Simulation summary

At the DFT-PBEsol level, BaFeAsO6 (P312) (remark: not the ground state) shows a calculated band-gap energy of 0.31 eV. At the DFT (LDA) level, LaPtIn3 (I4mm) (-2% biaxial strain in the (001) plane) shows a density of states N(E) averaged over approximately E_F ± 0.2 eV of 0.474 states/eV per atom. According to TASK, Rb2Sb2SSe3 (P1) has a calculated band-gap energy of 2.51 eV. According to vdW-DF2, RbMg4Sb3 (P4/mmm) (at 4 GPa) has an average volume per atom of 29.1 Å³/atom. According to PET-OMAD-S (machine-learned potential), Zr2Ti2SiGe (Imma) has a polycrystalline shear modulus in the Voigt-Reuss-Hill approximation of 56.32 GPa, a VRH Young's modulus of 146.2 GPa, a highest Gamma-point phonon wavenumber of the calculated cell of 336.7 cm-1, an enthalpy of mixing ΔH_mix from the P4/nmm end members ZrTiSi and ZrTiGe of 0.089 meV atom⁻¹, a Voigt-Reuss-Hill Poisson ratio ν_VRH of 0.298 and a longitudinal sound speed in the polycrystalline material of 5.706 km/s. According to DFT (LDA), Ta2NbV3C3 (P3m1) (remark: doubtful: the average over energy may be far from the value at the Fermi level itself, and can even change the other way) has a density of states N(E) averaged over approximately E_F ± 0.2 eV of 0.467 states/eV per atom. According to GLLB-SC, ZnSiN2 (R-3m) has an electron effective mass of 0.44 m_e. According to DFT-r2SCAN, LiBeSb (P4/nmm) has a D_calc of 4.494 g/cm3, an avg. NN distance r_NN of 2.559 Å, a cell length a of 3.889 Å, a length of lattice vector c of 6.730 Å and a mean distance d_avg of the 10 nearest atoms from the Be site of 2.908 Å. According to DFT-HSE06, Ga2SeTe2 (Imm2) has a calculated minimum vertical band gap of 1.959 eV. In experiments on Ga2SeTe2 (defect zincblende with ordered vacancy planes, F-43m), the band gap is 1.22 eV (optical transmission and reflectance). At the rigid-ion Morse (force field) level, Ca4ZnO5 (I4) (+3.6% shear strain between [001] and [110]) shows a minimum optical phonon frequency ω_min at the Γ point (imaginary modes negative) of 107.2 cm-1. According to rev-vdW-DF2, AlSiS (R-3m) (at 1 GPa) has a calculated band-gap energy of 0.86 eV. According to DFT-PBEsol, 10H-ZnS (+0.75% biaxial strain in the (11-20) plane) has a total energy per atom referenced to zero strain of 0.941 meV atom⁻¹ and a mean biaxial stress (tension positive) of 1.048 GPa.